| crystal | symmetry | system | functional | remark | average volume per atom [Å³ per atom] | lab value |
|---|---|---|---|---|---|---|
| Ge5Si3 | Cm | -2% biaxial strain in the (010) plane | PBEsol | - | 21.0 | - |
| Pd₄Eu₂AsP₃ | Amm2 | - | r²SCAN | - | 17.7 | - |
| NiVZrSi₃ | Amm2 | - | MS-B86bl | - | 14.5 | - |
| high-pressure clinoenstatite (MgSiO3) | C2/c | -0.75% biaxial strain in the (001) plane | MS1 | - | 10.1 | unstrained MgSiO3 (Pbca): volume = 10.41 Å³/atom (diffraction) |
| V₂Sr₂BaO₈ | R3m | - | PET-MAD-S 1.6 (machine-learned potential) | - | 14.7 | - |
| Bi₂SnCdK₂ | P3m1 | - | optB86b-vdW | - | 39.9 | - |
| 4H-SiC | P63mc | +0.8% uniaxial strain along [11-20] | GFN1-xTB (tight binding) | - | 11.3 | unstrained SiC (R3m): volume = 10.33 Å³/atom (diffraction) |
| Nb₂Mo₂CN₃ | Pmm2 | - | r²SCAN | - | 10.5 | - |
| AlN | - | biaxially strained by -2.25% in the (11-20) plane | PET-OMAD-S (machine-learned potential) | - | 10.2 | unstrained AlN (P63mc): volume = 10.43 Å³/atom (diffraction) |
| In₂Zr₂N | R-3m | - | PBEsol | - | 18.8 | - |
| Cr₃N₂ | R-3m | - | SevenNet-0 (machine-learned potential) | - | 9.1 | - |
| CuPt-ordered InSb₀.₅As₀.₅ | R3m | - | optB88-vdW | - | 32.8 | - |
| PdTe₂ | P-3m1 | under uniaxial strain of -2% in the [11-20] direction | PBEsol | - | 23.8 | unstrained PdTe2 (P-3m1): volume = 23.90 Å³/atom (113 K, diffraction) |
| ZnNi₄Sb | C2/m | - | LDA | - | 11.9 | - |
| L12 Mn3Ge | Pm-3m | - | SevenNet-0 (machine-learned potential) | - | 12.2 | - |
| FeAlGe | P4/nmm | - | PBEsol | - | 14.0 | - |
| Al₄N₃P | I-42m | - | PBEsol | - | 12.5 | - |
| Ti6Nb2VZn3 | Cmmm | -1.2% biaxial strain in the (001) plane | r²SCAN+SOC | - | 15.9 | - |
| PtAu4 | I4/m | - | MS-B86bl | - | 16.6 | - |
| AlScCu₂Se₄ | I-42m | biaxially strained by +1.5% in the (001) plane | BLYP | - | 25.1 | - |
| SnNiSrGe₂ | I4mm | - | r²SCAN+rVV10 | - | 20.6 | - |
| AlGa₂PAs₂ | P3m1 | - | r²SCAN | - | 22.0 | - |
| GaOCl | P21/m | - | HSE06+D3 | doubtful: it relaxed to a cell whose proportions differ from the given one's by over 8% | 19.8 | - |
| MgCaSrAsSb | Cmc2₁ | - | r²SCAN | - | 29.6 | - |
| Bi4As2S3 | P-3m1 | - | r²SCAN+rVV10 | - | 26.4 | - |
| HfBaAs₂O₈ | C2/m | - | SevenNet-0+D3(BJ) (machine-learned potential) | - | 16.0 | - |
| ScGe₂InSeS₄ | Cm | - | PBEsol | - | 21.4 | - |
| InAl2PAs2 | P3m1 | +2% uniaxial strain along [0001] | PET-MAD-S 1.6 (machine-learned potential) | - | 24.1 | - |
| Nb3N | P-6m2 | - | r²SCAN | - | 14.9 | - |
| Sn₈Mg | I4/mmm | - | r²SCAN | - | 26.4 | - |
| SnCdTl₂Te₄ | I-42m | - | PET-OMat-S (machine-learned potential) | - | 43.9 | - |
| TlYSe₂ | P6₃/mmc | - | PET-OMAD-S (machine-learned potential) | - | 27.8 | - |